Simulation summary

Formula & Symmetry & System & Method & Remark & Result & experiment \\
\hline
luzonite-type In0.25Ga0.75P & P-43m, no. 215 & - & PBE & - & atomic volume 22.2 Å³/atom & - \\
HgCdMg6F16 & C2/m, no. 12 & - & PBEsol & doubtful & orientationally averaged effective hole mass (harmonic average) 5.944 mₑ & - \\
GaSe & - & Hg substituting for Ga in a sheet, under -1% of biaxial strain in its plane, 25% Hg & PBEsol & doubtful & workfunction 5.96 eV & - \\
AlIn2PAs2 & Cm, no. 8 & - & PBE0@PBE & - & calculated bandgap energy 1.73 eV & - \\
TiZrHfPb3O9 & Cm, no. 8 & - & r²SCAN & - & calculated bandgap energy 3.14 eV & - \\
Al2BAs3 & P3m1, no. 156 & substitutional Si on the B site (site 2 of 2), 1 in every 6 substituted & PBEsol & - & substitution energy -0.96 eV & - \\
2H-MoS2 & - & neutral S on the Mo site, sulfur-rich, 24 atoms/cell & PET-OMat-S (machine-learned potential) & doubtful: it includes the strain energy of another functional's geometry & E_form 3.48 eV & - \\
GaTeCl & Pnnm, no. 58 & 2D slab, 1L & r²SCAN+D3(BJ) & - & heat of formation -0.80 eV/atom & - \\
CaSnO3 & Pnma & (001) surface, 11.2 Å film & PET-OMat-S+D3(BJ) (machine-learned potential) & - & γ_surf 1.46 J/m² & - \\
alpha-quartz GeO2 & - & (0001) face, 5.8 Å thick layer & PBE & - & EA 6.16 eV & - \\
Al2GaNP2 & I-4m2, no. 119 & - & LDA & doubtful: it includes the strain energy of another functional's geometry & heat of formation -0.67 eV/atom & - \\
ScAl3N4 & P3m1 & (11-20) surface, 8.0 Å film & PBEsol & - & γ_surf 1.85 J/m² & - \\
GaLiCs2H5F & Cm, no. 8 & - & PBEsol & - & Debye temperature derived from elastic moduli 219.4 K & - \\
InPd2Sr2 & P-1, no. 2 & substitutional Hg on the In site, 1 in every 6 substituted & r²SCAN & - & density of electronic states g(E) within roughly 0.4 eV on either side of the Fermi level 0.432 states/eV per atom & - \\
NbNiAl2 & I-4m2 & Ta substituting for Nb, 11.1% Ta & PBEsol & - & unit-cell edge length a 3.778 Å; lattice constant c 8.071 Å; avg. dopant–NN distance (12 neighbors) 2.718 Å; per-atom volume change ΔV/V0 -0.035 % & - \\
NbWMoSi6 & Fmm2 & (100) surface, 4.6 Å film & r²SCAN & - & density of electronic states g(E) within roughly 0.2 eV on either side of the Fermi level 0.600 states/eV per atom & - \\
α-TiNI & - & 2D slab, 2-layer & LDA & - & calculated bandgap energy 0.00 eV & - \\
zinc-blende CdSe & F-43m & (110) surface, 4.3 Å film & PBE+D4 & - & ionization potential 5.71 eV & CdSe (phase not stated): ionisation energy 6.62 eV (single crystal, (110) face, 1x1 surface) \\
ordered Hf0.6Ti0.4N & C2/m, no. 12 & (100) face, 18.2 Å thick layer & r²SCAN & doubtful: it includes the strain energy of another functional's geometry & γ_surf 2.64 J/m² & - \\
PdNa2C2 & P-3m1, no. 164 & (11-20) face, 6.7 Å thick layer & r²SCAN & - & ionization potential 3.97 eV & - \\
LiOH & P4/nmm, no. 129 & 2D slab, 5-layer & HSE06@PBE & - & calculated lowest direct band-gap energy E_dir 5.503 eV & - \\
hexagonal CdTe & - & (10-10) face, 4.0 Å thick layer & WC & doubtful: it includes the strain energy of another functional's geometry & γ_surf 0.22 J/m² & - \\
AlNbN2 & P-3m1, no. 164 & (11-20) face, 7.2 Å thick layer & PBEsol & - & density of electronic states g(E) within roughly 0.2 eV on either side of the Fermi level 0.333 states/eV per atom & - \\
chalcopyrite InCuS2 & I-42d, no. 122 & - & PBE & - & atomic volume 21.9 Å³/atom & volume 21.20 Å³/atom (diffraction) \\